Computed values

When bcc silver is calculated with hybrid DFT (HSE06), the volume is 18.0 Å³ per atom. Measurements on Ag (Fm-3m) find a volume of 16.87 Å³/atom (diffraction).
When CoVSe3 in P21/m is calculated with optPBE-vdW, the volume is 18.0 Å³ per atom.